DFT results

DFT (PBEsol) gives tetragonal ordered Hg0.5Zn0.5S0.5Se0.5 (P4/mmm) a density of states within about 0.2 eV of the Fermi energy of 0.290 states/eV per atom and an average Fermi velocity of 6.633 10⁵ m/s. GFN1-xTB (tight binding) gives orthorhombic ordered Sn0.125Si0.375Ge0.5 (Pmm2) a V/N of 24.1 A^3/atom. SevenNet-l3i5 (machine-learned potential) predicts that orthorhombic Sn2Si2CGe3 (Cmm2) has a compression modulus of 69 GPa. HSE06@PBE gives an isolated sheet of ordered In0.5Ga0.5S0.5Se0.5 a calculated energy gap of 2.17 eV. Measurements on TaRh3 (Pm-3m) find a volume of 14.38 Å³/atom (diffraction). SevenNet-0 (machine-learned potential) gives L12 TaRh3 a V/N of 14.9 A^3/atom. PET-MAD-S 1.6 (machine-learned potential) predicts that an isolated sheet of ordered W0.5Mo0.5S2 (-0.75% biaxial strain in its plane) has an energy difference ΔE with respect to the unstrained lattice of 1.935 meV per atom and an average in-plane stress σ_2D (+ tensile, − compressive) of -1.411 N/m. hybrid DFT (HSE06) predicts that trigonal CuBiSbCl (P3m1) has a calculated direct band gap of 1.432 eV. MACE-MPA-0 (machine-learned potential) predicts that monoclinic ordered Cd0.25Zn0.75Te (Pm) has a V/N of 31.5 A^3/atom. DFT (PBEsol) gives monoclinic ordered Ge0.5Si0.5O2 (P21) (+1.5% biaxial strain in the (001) plane) a calculated direct band gap of 3.926 eV. DFT (PBE) predicts that HfSnSe4 (R-3m) has a density of states within about 0.2 eV of the Fermi energy of 0.346 states/eV per atom. PET-OMat-S (machine-learned potential) gives hexagonal Mg2CrB6 (P6/mmm) a formation energy of -0.19 eV per atom. LDA (VWN)+U predicts that CoF2 (P42/mnm) has a magnetic moment of 1.00 μ_B/atom. RPBE predicts that TiMo2SnSe8 (C2/m) (-3% uniaxial strain along [001]) has a density of states within about 0.4 eV of the Fermi energy of 0.499 states/eV per atom. DFT (LDA) predicts that InBP2 (R3m) (-1% biaxial strain in the (0001) plane) has a V/N of 17.3 A^3/atom. DFT (LDA) predicts that fcc iridium (Fm-3m) has a density of states within about 0.2 eV of the Fermi energy of 0.884 states/eV per atom and an average Fermi velocity of 8.159 10⁵ m/s. Experimentally, CaTiO3 (Pnma) has a band gap of 3.2 eV (powder, 295 K, UV-vis absorption). DFT (PBE) gives tetragonal CaTiO3 (calcium titanium oxide) (P4mm) a calculated energy gap of 2.23 eV. RPBE predicts that hexagonal IrPd3 (P-6m2) has a calculated energy gap of 0.00 eV. DFT (PBEsol) predicts that Ir3In (Pm-3m) (remark: without LO-TO splitting) has an ω_max(Γ) of 206 cm⁻¹. DFT (PBEsol) gives orthorhombic Mg3PAs (Pmm2) (-3% biaxial strain in the (010) plane) a unit-cell parameter a of 4.104 Å, a unit cell dimension b of 4.408 Å, a lattice parameter c of 6.013 Å, a crystallographic density D_x of 2.729 g/cm3, an average nearest-neighbour interatomic distance of 2.567 Å and a shortest As–neighbor distance in the first coordination shell of 2.625 Å. DFT (PBE) gives Y3Si6N11 (P4bm) (+1% uniaxial strain along [001]) a V/N of 12.2 A^3/atom. LAK gives hexagonal Ta2NbN3 (P-6) (-2.25% biaxial strain in the (10-10) plane) (remark: doubtful) a density of states within about 0.2 eV of the Fermi energy of 0.086 states/eV per atom. In the lab, IrTe2 (P-3m1) shows a = 3.932, c = 5.397 Å (trigonal 1T (CdI2-type), single crystal, 300 K, powder XRD) and a density of 10.3 g/cm³ (X-ray density). r²SCAN+D3(BJ) predicts that trigonal iridium ditelluride has a unit-cell parameter a of 3.938 Å, a lattice parameter c of 5.409 Å, a crystallographic density D_x of 10.23 g/cm3, an average nearest-neighbour interatomic distance of 2.654 Å, a shortest Te–neighbor distance in the first coordination shell of 2.654 Å and a maximum first-shell Te–neighbour separation r_max of 2.654 Å. DFT (PBE) predicts that orthorhombic NbAl2 (Fddd) has a DOS at E_F of 1.098 states/eV per atom. DFT (PBE) predicts that orthorhombic ordered Ta0.25Nb0.75N (Pmm2) has a V/N of 10.7 A^3/atom.